Calculated properties

formula & symmetry & system & theory & remark & result & measured \\
\hline
InGa3Al2N6 & P3m1, no. 156 & - & PBE0@PBE & - & computed max. energy gap near E_F 2.827 eV; computed energy gap between occupied and unoccupied states 2.827 eV & - \\
Ba2AlNbO6 & P4/mmm, no. 123 & neutral niobium vacancy defect (Vac_Nb), 40-atom cell & PBEsol & - & computed max. energy gap near E_F 2.251 eV; computed energy gap between occupied and unoccupied states 0.000 eV & - \\
KLaIn2Cl6 & R3, no. 146 & sulfur substituting for chlorine (S_Cl) (site 2 of 2), 1 in 18 & HSE06 & - & computed max. energy gap near E_F 2.169 eV; computed energy gap between occupied and unoccupied states 1.055 eV; total spin moment per cell 1 μ_B; largest atomic spin magnetic moment 0.368 μ_B & - \\
Ca5MnP4 & Cm & - & r2SCAN & not the ground state & computed max. energy gap near E_F 0.850 eV; computed energy gap between occupied and unoccupied states 0.850 eV & - \\
Fr2LaAgBr6 & Fm-3m & - & HSE06 & - & computed max. energy gap near E_F 4.544 eV; computed energy gap between occupied and unoccupied states 4.544 eV & - \\
tetragonal BaO2 & I4/mmm & Si substituting for O, 1 in 16 & HSE06 & doubtful & computed max. energy gap near E_F 1.564 eV & - \\
La2FeAlO6 & I4/m, no. 87 & neutral lanthanum vacancy defect (Vac_La), 40-atom cell & rev-vdW-DF2+U & not the ground state; doubtful & computed max. energy gap near E_F 1.997 eV & - \\
Cu2CdGeS2Te2 & Fmm2, no. 42 & neutral interstitial sulfur (S_i), 32-atom cell & r2SCAN0 & - & computed max. energy gap near E_F 1.677 eV; computed energy gap between occupied and unoccupied states 1.677 eV & - \\
YScO3 & Pnma, no. 62 & cobalt substituting for scandium (Co_Sc), 1 in 8 & HSE06 & - & computed max. energy gap near E_F 4.366 eV; computed energy gap between occupied and unoccupied states 4.366 eV & YScO3 (amorphous): band gap = 6.0 eV (film) \\
Mo2S2SeTe & - & arsenic substituting for sulfur (As_S) (site 2 of 2) in a sheet, 25% As & LDA & - & computed max. energy gap near E_F 0.999 eV; computed energy gap between occupied and unoccupied states 0.000 eV & - \\
TlHSnF6 & P1, no. 1 & neutral fluorine vacancy defect (Vac_F) (site 6 of 6), 36-atom cell & HSE06 & - & computed max. energy gap near E_F 1.837 eV; computed energy gap between occupied and unoccupied states 1.536 eV; total spin moment per cell 1 μ_B; largest atomic spin magnetic moment 0.197 μ_B & - \\
HfSn3S6Se2 & Pm, no. 6 & - & HSE06+D3(BJ) & - & computed max. energy gap near E_F 0.502 eV; computed energy gap between occupied and unoccupied states 0.502 eV & - \\
BaSrAl4O8 & Imm2, no. 44 & - & RS-DDH & - & computed max. energy gap near E_F 7.706 eV; computed energy gap between occupied and unoccupied states 7.706 eV & - \\
Pb3SnTe4 & R-3m, no. 166 & selenium substituting for tellurium (Se_Te) (next to 3 Pb and 3 Sn), 1 in 16 & SCAN & doubtful: the cells may differ in a second way, such as a distortion that only some of them made, so their differences needn't come from the stated change & computed max. energy gap near E_F 0.670 eV; computed energy gap between occupied and unoccupied states 0.670 eV & - \\
SiGe & P63mc, no. 186 & vanadium substituting for silicon (site 1 of 3), 1 in 18 & HSE06 & doubtful: the moment doesn't fit the electron count, so bands are partly filled on this k-mesh & computed max. energy gap near E_F 0.616 eV; computed energy gap between occupied and unoccupied states 0.000 eV; total spin moment per cell 2 μ_B; largest atomic spin magnetic moment 2.149 μ_B & Si0.5Ge0.5 (alloy, amorphous): optical gap = 1.43 eV (film, hydrogenated a-Si,Ge:H, about 50 at.% Ge, magnetron sputtered, Tauc plot) \\
double perovskite Ba2YSbO6 & - & lanthanum substituting for yttrium (La_Y), 1 in 4 & PBEsol & - & computed max. energy gap near E_F 3.859 eV; computed energy gap between occupied and unoccupied states 3.859 eV & - \\
Ag5InF8 & I-4, no. 82 & neutral silver vacancy defect (Vac_Ag) (4-fold site), 28-atom cell & HSEsol & doubtful & computed max. energy gap near E_F 1.306 eV & - \\
WSSe & Pmma & - & r2SCAN0+SOC & - & computed max. energy gap near E_F 2.025 eV; computed energy gap between occupied and unoccupied states 2.025 eV & WSSe (P3m1): optical gap = 1.84 eV (film, 1 layer, photoluminescence band centre) \\
NaAgIn2Te4 & I-4 & Cd substituting for Ag, 1 in 4 & HSE06 & - & computed max. energy gap near E_F 1.224 eV; computed energy gap between occupied and unoccupied states 0.000 eV & - \\
Mg3Sn2ZnO6 & Pm, no. 6 & neutral tin vacancy defect (Vac_Sn) (site 1 of 2), 24-atom cell & PBE0-1/3 & doubtful & computed max. energy gap near E_F 2.626 eV & - \\
In2Ga4PSb5 & P3m1, no. 156 & - & PBE0 & - & computed max. energy gap near E_F 0.493 eV; computed energy gap between occupied and unoccupied states 0.493 eV & - \\
MgHg2ZnTe4 & P3m1, no. 156 & - & HSE06 & - & computed max. energy gap near E_F 0.932 eV; computed energy gap between occupied and unoccupied states 0.932 eV & - \\
LiMgH3 & R-3, no. 148 & - & PBEsol & - & computed max. energy gap near E_F 3.658 eV; computed energy gap between occupied and unoccupied states 3.658 eV & - \\
Ga3Al3P4Sb2 & Cm, no. 8 & - & HSE06 & - & computed max. energy gap near E_F 1.452 eV; computed energy gap between occupied and unoccupied states 1.452 eV & - \\
ε-InSe & - & cobalt substituting for indium (Co_In) (site 2 of 2), 1 in 16 & DD-r2SCANH & - & computed max. energy gap near E_F 0.685 eV; computed energy gap between occupied and unoccupied states 0.371 eV; total spin moment per cell 2 μ_B; largest atomic spin magnetic moment 2.386 μ_B & undoped InSe (P-6m2): band gap = 1.31 eV (4 K, near-band-edge photoluminescence peak) \\
SrSbAsO6 & P312 & neutral F interstitial, 27-atom cell & HSE06 & - & computed max. energy gap near E_F 2.650 eV; computed energy gap between occupied and unoccupied states 2.650 eV; total spin moment per cell 1 μ_B; largest atomic spin magnetic moment 0.517 μ_B & - \\
Cd4Zn4S3Se5 & P3m1, no. 156 & copper substituting for zinc (Cu_Zn) (site 2 of 4), 1 in 12 & WC & - & computed max. energy gap near E_F 0.541 eV; computed energy gap between occupied and unoccupied states 0.000 eV & - \\
Cs2AsTe3 & P21/c, no. 14 & neutral interstitial cesium (Cs_i), 24-atom cell & r2SCAN+D3(BJ) & - & computed max. energy gap near E_F 0.804 eV; computed energy gap between occupied and unoccupied states 0.000 eV & - \\
Cd3ZnTe4 & I-42m, no. 121 & - & RS-DDH & - & computed max. energy gap near E_F 1.447 eV; computed energy gap between occupied and unoccupied states 1.447 eV & - \\
Ga2GeS & I-42d, no. 122 & - & AM05 & - & computed max. energy gap near E_F 0.708 eV; computed energy gap between occupied and unoccupied states 0.708 eV & - \\
SnGeS3 & P21/c, no. 14 & selenium substituting for sulfur (Se_S) (site 2 of 3), 1 in 24 & LDA & - & computed max. energy gap near E_F 1.276 eV; computed energy gap between occupied and unoccupied states 1.276 eV & undoped SnGeS3 (P21/c): band gap = 2.23 eV \\
Rb2LiFeF6 & Fm-3m, no. 225 & - & HSE06 & - & computed max. energy gap near E_F 5.017 eV; computed energy gap between occupied and unoccupied states 5.017 eV; largest atomic spin magnetic moment 4.335 μ_B & - \\